DFT results

trigonal platinum dibismuthide (space group No. 157) by r2SCAN+rVV10 → volume 26.0 Å^3/atom [experimental value: PtBi2 (Pa-3): volume 25.09 Å³/atom (diffraction)]
KPt2ZnGa2 (space group No. 129) by r2SCAN+rVV10 → volume 20.4 Å^3/atom